DFT results

Calculations on InGaP2 (Cmmm) (at 6 GPa) with r2SCAN+D3(BJ) yield a volume per atom of 22.2 A^3/atom. With r2SCAN, we obtain for Mg2SnSiN4 (I-42m) (at 10 GPa) a computed band-gap energy of 2.19 eV. With PBEsol, we obtain for Na2InGaSe4 (I-4) a harmonic mean of the directional hole effective masses of 0.468 mₑ, a GH of 7.78 GPa, a Young's modulus E in the Hill approximation of 21.24 GPa, an elastic stiffness coefficient c11 of 54.97 GPa and an elastic stiffness coefficient c12 of 24.49 GPa. With r2SCAN, we obtain for Ir1 Si2 Ti1 (Pmc2_1, No. 26) a volume per atom of 14.1 A^3/atom. With r2SCAN, we obtain for C1 N3 Nb1 Ta3 (Pm, No. 6) an electron-phonon resistivity at 300 K of 25.0 μΩ·cm. With PBEsol, we obtain for Ba1 H1 N1 (Cmcm, No. 63) a volume per atom of 17.6 A^3/atom. With r2SCAN, we obtain for CsCl-type RhIn ((001) biaxial strain, ε = -3%) (remark: doubtful) an elastic strain energy of -0.635 meV/atom. With MACE-MPA-0 (machine-learned potential), we obtain for Al1 Ga3 N1 P2 Sb1 (Pmm2, No. 25) an incompressibility of 76 GPa. With MACE-MPA-0 (machine-learned potential), we obtain for Ag1 Au1 Cu1 In1 (I-4m2, No. 119) (using the PdAuAgIn cell parameters) a lowest zone-center optical phonon frequency (negative if imaginary) of 75.63 1/cm. Calculations on Sc2FeRuIn2 (Amm2) with HSE06 yield a formation energy from the elements of -0.20 eV/atom. Calculations on elemental silicon (C2/m, No. 12) ((001) biaxial strain, ε = +4.5%) with r2SCAN yield a longest Si bond length in the first coordination shell of 2.470 Å and an out-of-plane strain ε⊥ for the (001) orientation of -2.558 %. With r2SCAN, we obtain for LaTeO3F (P-1) (-0.5% uniaxial strain along [100]) a lattice parameter a of 4.610 Å, a cell parameter along the b axis of 6.931 Å, a c-axis length of 7.388 Å, a mass density of 4.759 g cm⁻³, a mean NN distance of 2.026 Å and a shortest Te–neighbor distance in the first coordination shell of 1.847 Å. With PBEsol, we obtain for Mg1 Se6 Zn5 (Cm, No. 8) an ε(0) of 9.7. With r2SCAN, we obtain for Au3AgCu2 (P4/mmm) (on the lattice of Pd3AgCu2) a D(E) averaged from about 0.2 eV below to about 0.2 eV above EF of 0.249 states/eV per atom, a ħω_p (directional average) of 8.972 eV, a ħω_p,ab of 9.372 eV, a bulk resistivity × MFP, directional mean of 7.983 10⁻¹⁶ Ω m², a basal-plane ρλ of 7.252 10⁻¹⁶ Ω m² and a c-axis resistivity scaling figure of merit (ρ0λ) of 10.00 10⁻¹⁶ Ω m². Calculations on L12 Mn3Ge (Pm-3m, No. 221) (under uniaxial strain of +2.4% in the [001] direction) with LAK yield a net spin moment of 2.95 μ_B/atom. Experiment gives unstrained Mn3Ge (D0_22, I4/mmm) a saturation moment per atom of 0.23 μB (298 K, composition Mn3.4Ge). Calculations on Ac4Se3STe2 (Cm) with r2SCAN yield a harmonic mean of the directional hole effective masses of 0.473 mₑ and an energy relative to the composition-weighted average of Ac2S2Te and Ac2Se2Te in their P-3m1 forms of 5.719 meV/atom. With r2SCAN+SOC, we obtain for Cd1 S1 Se3 Sn3 (R3m, No. 160) (remark: doubtful: it includes the strain energy of another functional's geometry) a formation energy from the elements of -0.46 eV/atom. Calculations on Ag2 Ga2 S3 Te1 (C2, No. 5) ((010) biaxial strain, ε = -0.75%) with r2SCAN yield a computed band-gap energy of 1.34 eV. Calculations on Ba1 Br1 F1 (P-6m2, No. 187) with LDA yield a computed minimum direct band gap of 4.175 eV. Experiment gives Ba1 Br1 F1 (P4/nmm) a band gap of 8.3 eV (excitation spectrum threshold). With r2SCAN, we obtain for As1 In7 N2 P4 (R3m, No. 160) (under uniaxial strain of -0.75% in the [11-20] direction) a mean strain normal to the load axis of 0.224 %. With HISS+SOC, we obtain for L12 TaCo3 (Pm-3m) a computed band-gap energy of 0.00 eV. With r2SCAN, we obtain for ZrTiPd (P4/nmm) (-0.8% biaxial strain in the (001) plane) a D(E) averaged from about 0.2 eV below to about 0.2 eV above EF of 0.846 states/eV per atom, an elastic strain energy of 0.982 meV/atom and a mean in-plane stress (negative in compression) of -0.661 GPa. With HSE06, we obtain for Ge5Si3 (R3m) (+2.4% uniaxial strain along [11-20]) a lattice parameter a of 3.956 Å, a c-axis length of 38.56 Å, a mass density of 4.205 g cm⁻³, a mean NN distance of 2.406 Å, a shortest Si–neighbor distance in the first coordination shell of 2.401 Å and a longest Si bond length in the first coordination shell of 2.437 Å. Calculations on TaPt5 (C2/m) with PBEsol yield a volume per atom of 15.3 A^3/atom. With r2SCAN, we obtain for cadmoselite (cadmium(II) selenide) ((11-20) biaxial strain, ε = +1.6%) a lattice parameter a of 4.377 Å, a c-axis length of 7.198 Å, a mass density of 5.413 g cm⁻³, a mean NN distance of 2.667 Å, a shortest Cd–neighbor distance in the first coordination shell of 2.667 Å and a longest Cd bond length in the first coordination shell of 2.681 Å. In experiments on unstrained CdSe (cadmoselite, hexagonal, P63mc), the density is 5.673 g/cm³ (298 K, X-ray cell volume). In experiments on unstrained CdSe (hP4, P63mc), a = 4.31 Å. With PBEsol, we obtain for Cu2ZnI4 (I-42m) (remark: without LO-TO splitting) a highest-frequency Γ mode without LO–TO splitting of 175 1/cm. With DD-RSH-CAM, we obtain for Cs1 Na1 O1 (P4/nmm, No. 129) a computed band-gap energy of 3.57 eV. Calculations on Cd1 Ga1 S1 Sb1 (R3m, No. 160) with PBEsol yield a lowest zone-center optical phonon frequency (negative if imaginary) of 42.97 1/cm. Calculations on InSbS3 (Cmc21) with rVV10 yield a formation energy from the elements of -0.49 eV/atom. Calculations on BaSr2Sc3Sn3H3 (R32) with MS0 yield a computed band-gap energy of 0.00 eV. Calculations on C4 Ge2 Si5 Sn1 (P3m1, No. 156) with PBEsol yield a volume per atom of 14.1 A^3/atom. With r2SCAN, we obtain for Ba1 Cl1 Lu1 O6 (P312, No. 149) a harmonic mean of the directional hole effective masses of 3.671 mₑ.